| crystal | space group | case | observed | functional | remark | result |
|---|---|---|---|---|---|---|
| WRu6Al5 | Cmmm | - | - | PBEsol | - | lowest optical-branch frequency at the BZ center (negative for an imaginary mode) 114.5 cm^-1 |
| V5Ru2 | C2/m | (100) facet, slab thickness = 9.3 Å | - | HSE06 | - | work function φ 4.0 eV |
| Sr7Bi3O2 | I4/mmm | Pb_Sr center (site 3 of 3), 1/14 substitution | - | r2SCAN | - | density of states within about 0.4 eV of the Fermi energy 0.245 states/eV per atom |
| SrLa2HfO6 | R3 | V_La[0] center (site 1 of 2), 40-atom cell, μ_i = μ_i(pure element) | - | PBEsol | - | formation energy E_f 12.1 eV |
| Ag2Cu3In | P3m1 | - | - | r2SCAN | - | lattice parameter along the a axis 2.884 angstrom; unit-cell edge length c 25.99 angstrom |
| NiAu | P4/nmm | (001) surface, 6.9 Å film | - | r2SCAN+rVV10 | - | density of states within about 0.2 eV of the Fermi energy 0.770 states/eV per atom; electron spin polarization in an energy window around E_F -60.42 %; largest atomic spin magnetic moment 0.820 μ_B; orbital magnetic moment of the most magnetic element 0.071 μ_B |
| KICl2 | C2/c | neutral Cl vacancy, 32-atom cell, from the pure elements | - | WC | doubtful: it includes the strain energy of another functional's geometry | formation energy E_f 1.8 eV |
| Ta16Ru2C9 | C2/m | closely spaced dopants | - | HSEsol | - | density of states within about 0.4 eV of the Fermi energy 0.322 states/eV per atom |
| RuGaO4 | - | thin (001)-oriented layer, ~8 Å thick ({101} of the parent tetragonal lattice), outermost O replaced by S | - | HSE06 | - | density of states within about 0.2 eV of the Fermi energy 0.258 states/eV per atom |
| SrZnGa2 | Cmcm | - | - | PBEsol | - | elastic Debye temperature θ_D 259.7 K |
| Sc6RuP2 | P31m | - | - | optB86b-vdW | - | density of states within about 0.4 eV of the Fermi energy 1.052 states/eV per atom |
| Y3Ru2Ni | P4/mmm | - | - | HSE06 | - | volume per atom 19 Å^3/atom |
| CoPtCuAl5 | P4mm | (110) surface, 8.0 Å film | - | r2SCAN | - | surface formation energy 1.5 J m⁻² |
| Sc2Au3In | P-3m1 | - | - | r2SCAN+SOC | - | density of states within about 0.4 eV of the Fermi energy 0.475 states/eV per atom |
| BaAg2Al | P63/mmc | Pd substituting for Ag, 1 in 16 | - | PBEsol | - | density of states within about 0.4 eV of the Fermi energy 0.555 states/eV per atom |
| HgZn4Se2Te3 | R3m | - | - | EV93 | - | calculated direct band gap 0.337 eV |
| Pb8S5SeTe2 | P2/m | V_S[0] center (site 3 of 3), 32-atom cell, μ_i = μ_i(pure element) | - | HSE06 | doubtful: it includes the strain energy of another functional's geometry | formation energy E_f 2.4 eV |
| 4H-SiC | - | - | SiC (24-layer polytype, R3m): volume = 10.37 Å³/atom (diffraction) | PET-MAD-S 1.6+D3(BJ) (machine-learned potential) | - | volume per atom 10 Å^3/atom |
| In5GaS8 | I-4 | H_i[0] center, 28-atom cell, μ_i = μ_i(pure element) | - | MACE-MPA-0 (machine-learned potential) | - | formation energy E_f 0.7 eV |
| Mg6LaIn2 | P4/mmm | Cd substituting for In, 1 in 8 | - | BLYP | - | density of states within about 0.4 eV of the Fermi energy 0.481 states/eV per atom |
| AuCu2In4 | - | thin (100)-oriented layer, around 11 Å in thickness, indices relative to the ordered structure's axes, outermost In exchanged for Cd | - | PBEsol | - | density of states within about 0.2 eV of the Fermi energy 0.416 states/eV per atom |
| SrYZn2Ga2 | P-3m1 | - | - | HSE06 | - | density of states within about 0.2 eV of the Fermi energy 0.324 states/eV per atom |
| TiIrPdCu | F-43m | Ni_Ir center, 1/8 substitution | - | optPBE-vdW | - | density of states within about 0.4 eV of the Fermi energy 0.457 states/eV per atom |
| ZrSe2Br2 | P-1 | sheet, 1 layer | - | LDA | - | conduction band minimum below the vacuum level 4.7 eV |